Calculated properties

HSE06 with spin-orbit coupling where it matters, averaged at 300 K predicts that ilmenite CdSnO3 in R-3 (carriers: holes) has a ⟨m_h*⟩ (HSE06) of 3.83 m_0.

HSE06 with spin-orbit coupling where it matters, averaged at 300 K gives rhombohedral molybdenum disulphide a ⟨m_h*⟩ (HSE06) of 0.61 m_0. Measurements on MoS2 (2H, P63/mmc) find a hole mass of 0.8 m_e (in the basal plane, 20 K, ARPES).

a calculation of masses (PBEsol's bands fitted to HSE06's, with spin-orbit coupling) predicts that Tl2BaS2 in #166 (carriers: holes) has a ⟨m_h*⟩ (HSE06) of 0.42 m_0, a smallest principal hole effective mass (HSE06) of 0.30 m_0, a largest principal hole effective mass (HSE06) of 0.51 m_0, a density of states effective mass of holes calculated with the HSE06 hybrid functional of 0.40 m_0, an assured DOS mass m_d* for holes from HSE06 of 0.40 m_0 and a hole Fermi surface complexity factor (HSE06) of 0.90.

HSE06 with spin-orbit coupling where it matters, averaged at 300 K gives ordered W0.5Mo0.5S2 in #187 a ⟨m_h*⟩ (HSE06) of 0.59 m_0.

HSE06 with spin-orbit coupling where it matters, averaged at 300 K gives RaBaZnN2 in #12 a ⟨m_h*⟩ (HSE06) of 1.47 m_0.

a calculation of masses (PBEsol's bands fitted to HSE06's, with spin-orbit coupling) predicts that Li5Al3Si2P2 in #115 (carriers: holes) has a ⟨m_h*⟩ (HSE06) of 0.38 m_0, a smallest principal hole effective mass (HSE06) of 0.32 m_0, a largest principal hole effective mass (HSE06) of 0.61 m_0, a density of states effective mass of holes calculated with the HSE06 hybrid functional of 0.79 m_0, an assured DOS mass m_d* for holes from HSE06 of 0.79 m_0 and a hole Fermi surface complexity factor (HSE06) of 3.